First-principles data

- Ta3TiC2Sn2 [P3m1]: PET-OMat-S (machine-learned potential) B0 156 GPa
- Mg2Cr2O7, film with its surfaces parallel to the (110) planes, about 15 Å thick (on the ordered crystal's own axes), with S for the outermost O: HISS (remark: doubtful: the cells may be in different spin or electronic states, so their differences needn't come from the stated change) theoretical band-gap energy 0.6 eV
- HfPt3S8 [C2/m]: HSE06+D3 (remark: doubtful: differences from other cells or methods may come from unequal k-meshes, smearings or other settings) hole effective mass (harmonic mean over directions) 1.122 m0
- NdRu4Sb12 [Im-3], neutral Sb-on-Ru antisite, 34-atom cell: HSE (remark: doubtful: the run may have ended in a false, metastable or unconverged electronic or spin state) mean density of states in a window of roughly ±0.4 eV centred on EF 0.195 states/eV per atom, spin polarisation of the electronic states near the Fermi level 22.97 %, net spin magnetisation per cell 2.229 μB, maximum local spin moment 1.079 μB
- Mg2Sc6N(111) surface [Fm-3m], 10.4 Å film: GGA-PBEsol theoretical band-gap energy 0.0 eV
- YInAlN3 [P21], Ca substituting for Y, 1 in 6: HSE theoretical largest energy gap near the Fermi level 1.911 eV, theoretical E_gap (HOMO-LUMO) 0.891 eV, net spin magnetisation per cell 1 μB, maximum local spin moment 0.590 μB
- HfZr2Se2Te4 [Cm]: rev-vdW-DF2 volume per atom 28 Å³/atom
- LaRhNiGa2 [P4/nmm], neutral Ga vacancy (V_Ga) (5-fold site), 30-atom cell: r²SCAN mean radial displacement of the defect's first coordination shell (positive outward) -0.524 angstrom, displacement d_max of the most displaced host atom 1.821 angstrom
- SnGe2Se2Te [Cmc21]: HSEsol theoretical band-gap energy 1.0 eV
- WMo2CrN4 [P3m1]: PBEsol+DMFT maximum long-time d-shell magnetic moment in the paramagnetic phase 0.707 μB, largest instantaneous d-electron local moment 2.033 μB
- La2AlSi(010) surface [Pmc21], 6.1 Å film: HSE (remark: doubtful: it includes the strain energy of another functional's geometry) surface energy γ 1.1 J/m^2
- ZrSn2S6 [P-31m], atomically thin sheet, 1 layer: r²SCAN+D3(BJ) cleaving energy 0.3 J/m^2
- ordered TiVGe0.5Si0.5 [P4mm], neutral Ge-on-Ti antisite (Ge_Ti) (next to 4 Ge and 1 Si), 24-atom cell, from the pure elements: LDA (remark: doubtful: it includes the strain energy of another functional's geometry) energy of formation 3.4 eV
- molybdenum monophosphide (MoP) [P3m1], Bi replacing Mo (Bi_Mo), 1 in 18: PET-MAD-S 1.6 (machine-learned potential) energy of substitution 5.6 eV
- Hf2Au2In [P42/mnm]: GGA-PBEsol elastic constant C33 241.2 GPa, elastic constant C44 73.87 GPa, isotropic Poisson ratio (VRH) 0.312, longitudinal acoustic velocity (polycrystalline average) 3.974 km s⁻¹, aggregate shear-wave velocity VS 2.079 km s⁻¹, Debye temperature (elastic) 257.2 K
- SrLa2SnO6 [P21/c]: MACE-MPA-0 (machine-learned potential) (remark: without LO-TO splitting) highest phonon wavenumber at q = 0 (without LO–TO splitting) 588 1/cm
- CaNiGa6 [P4/mmm]: r²SCAN+SOC mean density of states in a window of roughly ±0.4 eV centred on EF 0.259 states/eV per atom
- ordered Mg0.5Hg0.25Zn0.25S [P3m1], Tl replacing Hg (Tl_Hg), 1 in 4: r²SCAN (remark: doubtful: the moment doesn't fit the electron count, so bands are partly filled on this k-mesh) net spin magnetisation per cell 0.778 μB, maximum local spin moment 0.166 μB
- ZrNb3C3 [R3m], Ti replacing Zr (Ti_Zr), 1 in 4: HSE mean density of states in a window of roughly ±0.4 eV centred on EF 0.447 states/eV per atom
- In4AlAs2Sb3 [Imm2], (100) surface, 8.9 Å film: LDA electron affinity (EA) 4.0 eV
- CuAlTe2 [Pm]: r²SCAN+D3(BJ)+SOC hole effective mass (harmonic mean over directions) 0.357 m0
- CaYAgS3 [P21/m], (001) surface, 8.8 Å film: HSEsol ionization potential (IP) 5.7 eV
- K2CdSn [Cmcm], neutral Cd vacancy (V_Cd), 32-atom cell, from the pure elements: GGA-PBEsol energy of formation 1.2 eV
- SrCo4O8 [R-3m], neutral O vacancy (V_O) (site 2 of 2), 26-atom cell, from the pure elements: r²SCAN energy of formation 3.3 eV
- Sr3SSe2 [Immm]: GGA-PBEsol theoretical direct gap Eg,dir 2.544 eV
- Li2SrTa2O7 [I4/mmm], F replacing O (F_O) (5-fold site), 1 in 14: LAK (remark: doubtful) net spin magnetisation per cell 0.250 μB, maximum local spin moment 0.065 μB
- CoNiB [Fdd2], Al replacing Co (Al_Co), 1 in 8: HSE mean density of states in a window of roughly ±0.4 eV centred on EF 0.362 states/eV per atom
- B20 PdAl, vanadium replacing Pd, 6.25% V: HSE mean density of states in a window of roughly ±0.4 eV centred on EF 0.198 states/eV per atom, spin polarisation of the electronic states near the Fermi level 9.79 %, net spin magnetisation per cell 3.057 μB, maximum local spin moment 2.508 μB
- Ru2Co3NiAl6 [Pmmm], neutral C interstitial, 24-atom cell: r²SCAN displacement d_max of the most displaced host atom 0.389 angstrom
- tetragonal monostrontium ruthenate [I4/mcm], Al replacing Ru (Al_Ru), 12.5% Al: r²SCAN mean density of states in a window of roughly ±0.4 eV centred on EF 0.212 states/eV per atom, spin polarisation of the electronic states near the Fermi level -75.69 %, net spin magnetisation per cell 15 μB, maximum local spin moment 1.367 μB
- mercury(II) sulfide (HgS) [P42/mnm]: GGA-PBEsol volume per atom 27 Å³/atom; vs measured: HgS (F-43m): volume 25.05 Å³/atom (diffraction)
- Ba3Pd2Ge4 [C2/m]: MACE-MPA-0 (machine-learned potential) shear modulus (VRH average) 21.11 GPa, E_Hill 54.79 GPa, isotropic Poisson ratio (VRH) 0.298, longitudinal acoustic velocity (polycrystalline average) 3.482 km s⁻¹, aggregate shear-wave velocity VS 1.869 km s⁻¹, Debye temperature (elastic) 204.7 K